Computed values

| Compound | Space group | System | Theory | Remark | Result | expt. |
|---|---|---|---|---|---|---|
| Nb₂CN | Imm2 | ε_biax = +3% in the (010) plane | DFT-LDA | - | calculated band gap 0.0 eV | - |
| PbZnO₂ | P4/nmm | ε_biax = +3% in the (001) plane | r2SCAN meta-GGA | - | mean electron mass 0.29 electron masses | - |
| RhCo | P-6m2 | -1% biaxial strain in the (0001) plane | DFT-LDA | doubtful | energy relative to the unstrained cell 4.298 meV/atom; mean in-plane stress, positive in tension -5.943 GPa | - |
| Zn2STe | R3m | -0.8% biaxial strain in the (0001) plane | GLLB-SC | - | calculated smallest direct gap 0.868 eV | - |
| Nb₅S₈ | - | ultrathin sheet, +1.6% equibiaxial in-plane strain | DFT (PBE) | - | density of states within about 0.2 eV of the Fermi level 0.401 states/eV per atom; energy relative to the unstrained cell 6.039 meV/atom; mean in-plane stress, positive in tension 4.278 N/m | - |
| corundum-type In₂O₃ | R3̄c | ε_biax = +2% in the (0001) plane | DFT (PBE) | - | lattice constant a 5.692 Å; lattice constant c 14.48 Å; density 6.806 g/cm³; mean distance to the nearest neighbour 2.180 Å; shortest distance from O to its first shell of neighbours 2.180 Å; longest distance from O to its first shell of neighbours 2.306 Å | unstrained In2O3 (R-3c): a = 5.483, c = 14.493 Å (powder XRD); unstrained In2O3 (rhombohedral, R-3c): density = 7.31 g/cm³ |
| Sn₅CuO₆ | Pmm2 | - | optB88-vdW | doubtful: it includes the strain energy of another functional's geometry | energy of formation -1.3 eV per atom | - |
| Ta | Im-3m | - | PET-OMat-S (machine-learned potential) | - | bulk modulus 187 GPa | bulk modulus = 192 GPa (bcc, Vinet fit, Ar pressure medium, high-pressure XRD) |
| wurtzite AlSb | P6₃mc | under uniaxial strain of -0.75% in the [0001] direction | r2SCAN meta-GGA | - | calculated smallest direct gap 1.322 eV | unstrained AlSb (F-43m): smallest direct gap = 2.3 eV (300 K) |
| HgSiN2 | P3m1 | -2.4% biaxial strain in the (11-20) plane | DFT (PBE) | - | lattice constant a 3.099 Å; lattice constant c 5.816 Å; density 8.602 g/cm³; mean distance to the nearest neighbour 1.837 Å; shortest distance from Si to its first shell of neighbours 1.628 Å; longest distance from Si to its first shell of neighbours 1.628 Å | - |
| matlockite-type BaFI | P4/nmm | under uniaxial strain of -0.8% in the [100] direction | DFT (PBEsol) | - | static permittivity 10 | unstrained BaFI (P4/nmm): static permittivity = 8.8 |
| In₃P₂As | P3m1 | - | GFN1-xTB (tight binding) | - | shear modulus (Hill average) 20.83 GPa; Young's modulus (Hill average) 56.22 GPa; elastic constant C11 94.46 GPa; elastic constant C12 48.62 GPa; elastic constant C13 43.34 GPa; elastic constant C33 101.6 GPa | - |
| TlAlH₄ | P4/mmm | - | SevenNet-l3i5 (machine-learned potential) | - | energy of formation 0.1 eV per atom | - |
| tetragonal CaTiO3 | I4/mcm | +1.5% uniaxial strain along [100] | rigid-ion Morse (force field) | - | energy relative to the unstrained cell 1.871 meV/atom; uniaxial stress, positive in tension 3.534 GPa | - |
| PbSnI6 | R3 | -2.4% uniaxial strain along [11-20], other dimensions held | PBEsol+D3 | - | calculated band gap 0.6 eV | - |
| InGaSeTe | R3m | - | GW (G₀W₀@PBE) | - | calculated band gap 0.0 eV | - |
| VTaNb2N4 | R-3m | - | DFT (PBEsol) | - | energy of formation -1.2 eV per atom | - |
| AlB3N3P | Pmm2 | - | PET-OMat-S+D3(BJ) (machine-learned potential) | - | energy of formation -0.6 eV per atom | - |
| VSn₂PtS₈ | - | ultrathin sheet, -1.6% equibiaxial in-plane strain | PET-OMat-S (machine-learned potential) | - | energy relative to the unstrained cell 5.123 meV/atom; mean in-plane stress, positive in tension -1.413 N/m | - |
| NaLi2F3 | Immm | - | r2SCAN meta-GGA | - | calculated band gap 8.5 eV | - |
| ordered ZrSi₀.₅Ge₀.₅ | Immm | - | vdW-DF-cx | doubtful: it includes the strain energy of another functional's geometry | energy of formation -0.6 eV per atom | - |
| WNbS₂Te₂ | P3m1 | - | r2SCAN meta-GGA | - | calculated band gap 0.0 eV | - |
| ordered Si₀.₅Ge₀.₅ | P6₃/mmc | - | DFT (PBEsol) | - | bulk modulus 81 GPa | - |
| ZnMn₂S₄ | Fd3̄m | - | DFT (PBEsol) | - | volume 16 Å³ per atom | - |